First-principles data

Task: estimate the HSE06 result for CsNaF2 (space group Cmcm).
Answer: calculated band gap 7.8 eV

Q: What does Eliashberg theory (on r2SCAN's linear response, with PBEsol's spin-orbit correction) give for hexagonal InNbHfC (space group No. 186) (spin-orbit: if heavy)?
A: The Tc (isotropic Migdal–Eliashberg) is 0.0 K, the Tc (anisotropic Eliashberg, r2SCAN, any SOC correction included) is 0.0 K, the total EPC strength is 0.30, the logarithmic average phonon frequency ω_log in r2SCAN, including any spin-orbit correction is 21.9 meV, the electronic heat capacity coefficient calculated with r2SCAN, after any correction for spin-orbit interaction is 3.78 mJ/(mol K²) and the λ⟨ω²⟩ (r2SCAN, with any SOC correction) is 316 meV².

Q: What does HSE06 give for monoclinic Mn3Ca2O8 (space group No. 12)?
A: The calculated minimum direct band gap is 3.57 eV.

Task: estimate the rev-vdW-DF2 result for trigonal Zr3Te2S4 (space group No. 156).
Answer: theoretical density 4.87 g/cm3, energy above the lowest-energy combination of other phases 29 meV atom⁻¹ and total density of states (TDOS) at EF 0.25 per eV per atom

Q: What does r2SCAN give for tetragonal Al2GeO5 (space group No. 141)?
A: The theoretical density is 4.00 g/cm3, the energy above the lowest-energy combination of other phases is 83 meV atom⁻¹ and the cohesive energy of the solid is 5.82 eV per atom.

Q: What does HSE06 give for Sr3Hf2O7 (space group Ccce)?
A: The calculated minimum direct band gap is 5.73 eV and the calculated SOC-corrected band gap is 5.69 eV.

Q: What does phonons alone in r2SCAN, at 300 K give for tetragonal ZnCaSr (space group No. 129)?
A: The r2SCAN electron mean free path at 300 K, including any spin-orbit correction is 7.7 nm and the phonon-limited electrical resistivity at 300 K (r2SCAN, including any spin-orbit correction) is 25.62 μΩ·cm.

Task: estimate the phonons at Γ and the response to a field (r2SCAN) result for tetragonal GaZn2NaTe4 (space group No. 121) (temperature: 300, bands: hse06, carriers: holes, doping: 19).
Answer: low-frequency dielectric constant used as input to AMSET 10.2 and effective polar optical phonon energy 22 meV

Q: What does r2SCAN give for rhombohedral ZnCN2 (space group No. 166)?
A: The formation enthalpy is -0.1 eV per atom.

Task: estimate the r2SCAN result for the (010) orthorhombic CdCu2SiS4 surface (space group No. 31).
Answer: E_vac − E_VBM 5.3 eV

Q: What does r2SCAN give for orthorhombic Cr4Cu3Se8 (space group No. 44)?
A: The site magnetic moment (max.) is 2.92 Bohr magnetons, the magnetisation μ0M is 0.44 T, the Fermi-level spin polarization magnitude is 63 % and the energy change from FM to the most stable non-FM ordering is 23 meV per magnetic atom.

Experiment gives Al4SrO7 (C2/c) a volume of 13.03 Å³/atom (diffraction).
Q: What does HSE06 give for monoclinic Al4SrO7 (space group No. 15)?
A: The volume is 13 A^3/atom.

Task: estimate the PBEsol result for the (20-3) monoclinic Sc5O7 surface (space group No. 12).
Answer: workfunction 3.4 eV

Task: estimate the r2SCAN+rVV10 result for the (120) tetragonal In4CdP4Se surface (space group No. 82).
Answer: surface energy per unit area 0.8 J m-2

Q: What does anisotropic Eliashberg theory in r2SCAN give for YSc2O4 (space group Cmcm)?
A: The Tc (anisotropic Eliashberg, r2SCAN) is 0.2 K.

Task: estimate the r2SCAN+U result for monoclinic BaMn2O9P2 (space group No. 5).
Answer: degree of cancellation of the positive thermal expansivity contribution by negative-γ phonon modes at T = 300 K (Hubbard-corrected r2SCAN) 12 %, αV/3 (r2SCAN+U, full QHA, 300 K) 6.2 ppm/K and strength of the thermoelastic relaxation at 300 K from r2SCAN with a Hubbard U correction 2.64 parts per thousand

Q: What does r2SCAN, intrinsic part, bands filled at 300 K give for monoclinic Bi2Ca (space group No. 12)?
A: The r²SCAN intrinsic SHC for a spin current polarized along its flow direction is 219 ħ/e S/cm and the spin-Hall conductivity (SHC) at the r²SCAN level is 345 ħ/e S/cm.

Q: What does r2SCAN+rVV10 give for monoclinic GdS2 (space group No. 14)?
A: The calculated band gap is 0.6 eV.

Q: What does r2SCAN give for LiInSi2O6 (space group C2/c)?
A: The G-modulus is 62 GPa and the modulus of elasticity is 157 GPa.

Q: What does r2SCAN give for monoclinic AlGa2Te3 (space group No. 12)?
A: The formation enthalpy is -0.5 eV per atom.

Q: What does r2SCAN+rVV10 give for orthorhombic SnGaZnSb3 (space group No. 20)?
A: The G-modulus is 29 GPa and the modulus of elasticity is 74 GPa.

Q: What does PBEsol give for orthorhombic Pt2MoSi3 (space group No. 26)?
A: The phonon-limited resistivity along the most conductive direction at 300 K is 15.63 μΩ·cm, the ratio of the largest to the smallest principal resistivity is 2.80, the electron-phonon resistivity at 77 K in the Ziman approximation is 3.15 μΩ·cm, the relative temperature coefficient of the electron-phonon resistivity, d(ln ρ)/dT, at 300 K is 0.377 % per K, the Drude scattering time τ at 300 K is 18.4 fs and the ħω_p (PBEsol) is 3.55 eV.

Q: What does Boltzmann equation in r2SCAN+U give for PbCr2SeO8 (space group Cmmm) (remark: without scattering by spins)?
A: The ratio of maximum to minimum directional lattice thermal conductivity at 300 K from the Boltzmann transport equation with r2SCAN+U is 1.51, the κ_lat along the lowest-conductivity axis (T = 300 K, BTE, r²SCAN+U) is 11.79 W/mK and the average κ_lat (r2SCAN+U, 300 K) is 14.8 W/mK.

Q: What does r2SCAN, for the best-conducting or the mean polarisation give for Ti5CoSb2 (space group I4/mcm) (remark: above a zero of ε1 at 1.26 eV that is too damped to count)?
A: The energy of the lowest-lying plasmon mode for the most conducting or the mean polarization is 17.56 eV.